Simulation summary

HSE06+D3 gives Bi4GeTe7 in P-3m1 a volume of 31.2 Å^3/atom. r²SCAN gives hedenbergite (CaFeO6Si2) a volume of 11.2 Å^3/atom. When CaFeO6Si2 (C2/c) is measured, the volume is 11.23 Å³/atom (100 K, diffraction). r2SCAN+rVV10 gives GeInTe in R-3m a volume of 31.1 Å^3/atom. r²SCAN gives MgSbZr in I4/mmm a volume of 23.5 Å^3/atom. r²SCAN predicts that CaIr2Ga2 in Fddd has a volume of 19.3 Å^3/atom. r²SCAN gives Cs3Cr2Br9 in P63/mmc a volume of 34.2 Å^3/atom. Experiment gives it a volume of 32.56 Å³/atom (diffraction). r2SCAN+rVV10 predicts that Mg2Sc2Zn in I4/mmm has a volume of 21.1 Å^3/atom. r²SCAN gives Hf2NbIn in Cmcm a volume of 20.6 Å^3/atom. r²SCAN gives Ni3Sn4 in C2/m a volume of 17.8 Å^3/atom. In the lab, Ni3Sn4 (C2/m) shows a volume of 17.86 Å³/atom (diffraction). r²SCAN gives Co2Si-type GeNi2 a volume of 11.6 Å^3/atom. HSE06 gives HgS2Sr in R-3m a volume of 34.2 Å^3/atom. r²SCAN predicts that BaGeO3 in P212121 has a volume of 17.1 Å^3/atom. PBEsol predicts that Ni in Fm-3m has a volume of 10.4 Å^3/atom. Experiment gives it a volume of 10.94 Å³/atom (diffraction). r²SCAN predicts that Gd2S3-type O3Sc2 has a volume of 10.3 Å^3/atom. As measured, O3Sc2 (Ia-3) has a volume of 11.89 Å³/atom (296 K, diffraction). r2SCAN+rVV10 predicts that PrY3S6 in P21/m has a volume of 23.7 Å^3/atom. r2SCANh predicts that GaLuO3 in P63cm has a volume of 11.7 Å^3/atom. r²SCAN predicts that delafossite CuGaO2 in R-3m has a volume of 10.9 Å^3/atom. In experiments on it, the volume is 11.32 Å³/atom (diffraction). r²SCAN gives LiSScSe in P3m1 a volume of 21.0 Å^3/atom. r²SCAN predicts that N2OTiZn2 in P21 has a volume of 12.0 Å^3/atom. r²SCAN gives SnSr2 in Pnma a volume of 38.3 Å^3/atom. When SnSr2 (Pnma) is measured, the volume is 37.95 Å³/atom (diffraction). r2SCAN+U predicts that BaMnO6Te in P312 has a volume of 14.7 Å^3/atom. r2SCAN+rVV10 predicts that In2As2Te5 in P-3m1 has a volume of 29.0 Å^3/atom. r²SCAN predicts that Ag2GeLi in Fm-3m has a volume of 16.1 Å^3/atom. In the lab, it shows a volume of 15.82 Å³/atom (diffraction). r²SCAN predicts that Hf6Fe16Si7 in Fm-3m has a volume of 13.2 Å^3/atom.